Compound; Space group; System; Functional; Remark; Result; experiment
Ni2Ru5; R-3m, No. 166; -; PET-MAD-S 1.6 (machine-learned potential); -; average volume per atom 12.8 Å³ per atom; -
LaPd; P21/m; -; r2SCAN; -; D(E) averaged from about 0.4 eV below to about 0.4 eV above E_F 0.747 states/eV per atom; -
ordered In0.75Al0.25P; I-42m, No. 121; V_In^× (site 2 of 2), 32-atom supercell; HSE06; -; "calculated largest gap near E_F 1.339 eV; calculated HOMO-LUMO energy gap ΔE_HL 0.000 eV"; In0.75Al0.25P (alloy, P63mc): band gap 2.05 eV (nanostructure, 300 K, cathodoluminescence)
Co6Hf2ZrSi6; Fmmm; Ga substituting for Si (site 2 of 2), 1 in 18; r2SCAN; -; D(E) averaged from about 0.4 eV below to about 0.4 eV above E_F 0.486 states/eV per atom; -
HfFe6Sn6; P6/mmm; (10-11) surface, 12.2 Å film; mBEEF; not the ground state; work function φ 4.47 eV; -
NbCs2Cl4Br2; I4/mmm, No. 139; -; vdW-DF-cx; -; formation energy from the elements -2.09 eV/atom; -
Gd2Pd6In; P-3m1; -; PBEsol; -; "elastic stiffness coefficient c13 96.48 GPa; elastic stiffness coefficient c33 143.2 GPa; elastic stiffness coefficient c44 11.18 GPa; highest spin magnetic moment among all atomic sites 6.974 Bohr magnetons; ν_H 0.404; longitudinal wave velocity of the polycrystalline aggregate 3.792 km s⁻¹"; -
Ca2Sr5; C2/m, No. 12; V_Ca^×, 28-atom cell, Ca-rich growth conditions; PBEsol; -; ΔE_f 1.00 eV; -
TaNi2P2; -; (11-20) film, about 15 Å thick (on the ordered crystal's own axes), with Co for the outermost Ni; r2SCAN; -; "D(E) averaged from about 0.2 eV below to about 0.2 eV above E_F 0.457 states/eV per atom; spin polarization around the Fermi energy -7.48 %; highest spin magnetic moment among all atomic sites 1.421 Bohr magnetons"; -
Bi2Te3; R3m, No. 160; freestanding sheet, 3 monolayers; GW (G0W0 from r2SCAN); -; calculated minimum vertical band gap 0.906 eV; bulk Bi2Te3 (R-3m): smallest direct gap 0.18 eV
MnYCsBr6; P312, No. 149; (11-20) face, 3.5 Å slab; LDA; -; conduction band minimum below the vacuum level 3.53 eV; -
PtSnHfSe6; R3, No. 146; -; SOGGA; -; electron effective mass 1.13 m₀; -
InMoO4; I41md, No. 109; -; MACE-MPA-0 (machine-learned potential); -; "polycrystalline shear modulus in the Voigt-Reuss-Hill approximation 61.55 GPa; Hill Young's modulus E_H 165.9 GPa; elastic stiffness coefficient c11 306.9 GPa; elastic stiffness coefficient c12 50.90 GPa; elastic stiffness coefficient c13 157.9 GPa; elastic stiffness coefficient c33 332.3 GPa"; -
Rh2CaSi2; I4/mmm, No. 139; (100) face, 8.1 Å slab; SCAN+rVV10; -; D(E) averaged from about 0.2 eV below to about 0.2 eV above E_F 0.391 states/eV per atom; -
Bi2SnBa2; Cc, No. 9; -; HISS+SOC; -; calculated HOMO-LUMO energy gap ΔE_HL 0.090 eV; -
Fe3Ni3Pt; I4mm; -; EAM (force field); -; average volume per atom 11.5 Å³ per atom; -